Calculated properties

In2Al3N5 (space group R3m) (+2% biaxial strain in the (0001) plane) was studied in LDA, where its average electron effective mass equals 0.17 m₀. Within PBEsol, TiMoRuAu (space group F-43m, no. 216) (under an applied pressure of 2 GPa) is found to have a volume per atom of 15 Å³ per atom. Hg2Zn2S3Se (space group P3m1, no. 156) (using the Cd2Zn2S3Se cell parameters) was studied in HSE06+D3(BJ), where its calculated Eg^dir equals 0.841 eV. Within r²SCANh, NaBaCeSbO6 (space group F-43m, no. 216) is found to have a calculated band gap of 3.4 eV. Zn2HfSnO6 (space group R3) (-1.2% biaxial strain in the (11-20) plane) was studied in SevenNet-0 (machine-learned potential), where its volume per atom equals 12 Å³ per atom. ordered Cd0.1Zn0.9 (space group Amm2, no. 38) (under an applied pressure of 7.5 GPa) was studied in r2SCAN, where its longest Cd bond length in the first coordination shell equals 2.878 Å and its relative change in volume ΔV/V0 equals -6.959 %. CdO (space group F-43m, no. 216) was studied in PBEsol, where its volume per atom equals 16 Å³ per atom. Experiment gives CdO (Fm-3m) a volume of 12.94 Å³/atom (diffraction). α-TiO (+2% isotropic strain within the (001) plane) was studied in LDA, where its volume per atom equals 10 Å³ per atom. Measurements on unstrained TiO (C2/m) find a volume of 10.80 Å³/atom (diffraction).